First-principles data

Task: estimate the BLYP result for YSc3In3N7 (space group R3m).
Answer: conduction-band effective mass 0.50 mₑ

Q: What does Stillinger-Weber (force field) give for Zn4S3Te (space group P3m1)?
A: The VRH shear modulus G is 35.81 GPa, the Young's modulus (Voigt–Reuss–Hill average) is 96.66 GPa, the elastic stiffness c11 is 188.4 GPa, the elastic stiffness c12 is 97.12 GPa, the elastic stiffness c13 is 71.64 GPa and the elastic stiffness c33 is 131.6 GPa.

Task: estimate the optB88-vdW result for ordered Ge0.5Si0.5C (space group R3m).
Answer: hole conductivity effective mass (directional harmonic mean) 0.434 mₑ

Task: estimate the PBE+D3(BJ) result for Sn4SSe5Te2 (space group P3m1) (+3% biaxial (0001) strain at constant perpendicular cell length).
Answer: calculated Eg 0.0 eV

Q: What does PET-MAD-S 1.6 (machine-learned potential) give for a sheet of GaS (on the lattice of GaSe) (remark: without LO-TO splitting)?
A: The highest phonon wavenumber at q = 0 (without LO–TO splitting) is 336 cm⁻¹.

Task: estimate the DFT (PBEsol) result for Mg2Hg2OF6 (space group Pmmn).
Answer: calculated Eg (direct) 1.941 eV

Task: estimate the DFT (PBE) result for TiPtSiP (space group P4/nmm) (in the ZrPtSiP lattice).
Answer: density of states within about 0.2 eV of the Fermi energy 0.517 states/eV per atom

Q: What does PW91 give for Cs4SnTeS3 (space group Imm2) (33% unlike-species pairs, Cm ordering)?
A: The calculated Eg is 1.9 eV.

As measured, unstrained AlCo (B2, Pm-3m) has a Young's modulus of 294 GPa.
Q: What does DFT (PBEsol) give for AlCo (space group Pm-3m) (in the TiCo lattice)?
A: The density of states within about 0.2 eV of the Fermi energy is 0.657 states/eV per atom, the ⟨vF⟩ is 2.648 10⁵ m/s, the VRH shear modulus G is 81.77 GPa, the Young's modulus (Voigt–Reuss–Hill average) is 197.8 GPa, the elastic stiffness c11 is 189.5 GPa and the elastic stiffness c12 is 75.66 GPa.

Q: What does DFT (PBEsol) give for Be4TeO7 (space group F-43m) (at 12 GPa)?
A: The static dielectric constant κ is 7.

Measurements on Na2O (Fm-3m) find a volume of 14.25 Å³/atom (diffraction).
Q: What does DFT-LDA give for Na2O (space group Pn-3m)?
A: The volume per atom is 20 Å^3/atom.

Q: What does LAK give for a nanosheet of GeSe (uniaxial strain εyy = +1.6%, y in-plane and ⊥ shortest lattice vector) (remark: doubtful)?
A: The hole conductivity effective mass (directional harmonic mean) is 1.635 mₑ.

Task: estimate the vdW-DF result for Fe2OSe (space group R-3m) (remark: not the ground state).
Answer: volume per atom 14 Å^3/atom

Task: estimate the PET-OMat-S (machine-learned potential) result for MnFeCo6 (space group P4/mmm) (remark: without LO-TO splitting).
Answer: highest phonon wavenumber at q = 0 (without LO–TO splitting) 278 cm⁻¹

Task: estimate the DFT-LDA result for Li2TaNbO6 (space group R3) (+2.4% biaxial (0001) strain at constant perpendicular cell length).
Answer: hole conductivity effective mass (directional harmonic mean) 2.007 mₑ

Task: estimate the PBEsol+U result for Sr2HfTiO6 (space group P4/mcc).
Answer: conduction-band effective mass 0.79 mₑ